crystal, symmetry, case, method, remark, theoretical VBM–CBM gap [eV], expt.
C4H8N2O3, P21, at 1 GPa, HSE06+D3, -, 6.00, "C4H8N2O3 (P21) at ambient pressure: optical gap = 4.95 eV (powder, 300 K, optical absorption onset)"
Al5NAs2Sb2, Cm, at 2 GPa, MS-B86bl, -, 0.00, -
orthorhombic CsKMoOF5, Imm2, "(010) biaxial strain, ε_∥ = +2%, ε_⊥ = 0", DFT-r2SCAN, -, 1.71, -
rhombohedral SnGe3Se2Te2, R3m, uniaxial strain ε = -1.5% along [1-100], DFT-HSE06, -, 0.47, -
RbRuS2, C2/c, at 6 GPa, LAK, -, 0.00, -
tetragonal MgMnSe2, P-4m2, -, GW (G0W0@HSE06), -, 3.09, -
NpRh2Si2, I4/mmm, -, DFT-HSE06, -, 0.00, -
tetragonal Co2WAl3, P-4m2, -, DFT-PBEsol, -, 0.00, -
orthorhombic Ti3HfNb2GeSi2, Amm2, -, HSE03, -, 0.00, -
tetragonal CsRb3Pd2H8, P-4, at 4 GPa, HSEsol, -, 4.14, -
BaNa2GeSSe3, P1, -, DFT-HSE06, -, 2.72, -
orthorhombic Zn3SeTe2, C222, (001)-plane biaxial strain: +0.75%, AM05, -, 0.16, -
hexagonal CaPdSb, P63/mmc, -, MS1, -, 0.00, -
tetragonal Y2Ni4AlGe3, P-4m2, uniaxial strain ε = -1.5% along [100], HISS, -, 0.00, -
trigonal MgCuZn4O6, P3, -, DFT-r2SCAN, doubtful: so small a gap may close between the k-points, 0.07, -
trigonal NiAuCu3In, P3m1, -, DFT-HSE06, -, 0.00, -
orthorhombic Nb5Ag, Cmmm, uniaxial strain ε = +1.6% along [001], TPSS, -, 0.00, -
tetragonal Fe4PtPd3, P4/mmm, -, DFT-HSE06, -, 0.00, -
monoclinic C14H10N4S4, C2/m, uniaxial strain ε = -2.4% along [001], HISS, -, 0.00, -
orthorhombic Ga2BPAs2, Imm2, (001)-plane biaxial strain: +2%, DFT-r2SCAN, -, 0.54, -
orthorhombic Pd6CoAl2, Fmmm, -, WC, -, 0.00, -
orthorhombic Zr3Bi2Sb, Cmcm, "-4.5% uniaxial deformation along [010], cell otherwise fixed", DFT-r2SCAN, -, 0.00, -
orthorhombic BaCu2O3, Cmmm, (001)-plane biaxial strain: +0.5%, DFT-HSE06, -, 0.00, -
hexagonal TlLuTe2, P63/mmc, using the CsLuTe2 cell parameters, CAM-B3LYP+SOC, -, 2.91, -
α-WO3, P4/ncc, uniaxial strain ε = +0.75% along [001], DFT-r2SCAN, -, 1.48, "unstrained WO3 (phase not stated): band gap = 2.8 eV (indirect, approximate)"
Al3HfRh8, P3m1, -, DFT-PBEsol, -, 0.00, -
Fe5Pt4Co, P4/mmm, -, PBEsol+DMFT, -, 0.00, -
La2Sc4As2S, Cm, -, HSE12s, -, 0.00, -
monoclinic Cd2HgZnTe4, Cm, applied [001]–[010] shear of +3%, WC, -, 0.32, -
orthorhombic Co2Te, Cmcm, -, DFT-HSE06, -, 0.00, -
Ga5Al3N4As4, R3m, on the lattice of Ga5Al3N4P4, DFT-r2SCAN, -, 0.00, -
monoclinic Zr3Pd2Ni2Bi2Sb2, Pm, -, DFT-r2SCAN, -, 0.00, -